Crystal  Space group  System  Method  V/N [A^3/atom]  measured
Co3NiTe8  R-3  -  PBEsol  20.2  -
CsRb2AgF4  No. 44  -  r2SCAN  21.9  -
MoIr  No. 123  -  vdW-DF2  16.1  MoIr (Pmma): volume 14.64 Å³/atom (diffraction)
delta-AuSn  -  +1% uniaxial deformation along [11-20]  PET-OMat-S (machine-learned potential)  23.9  unstrained AuSn (P63/mmc): volume 22.35 Å³/atom (diffraction)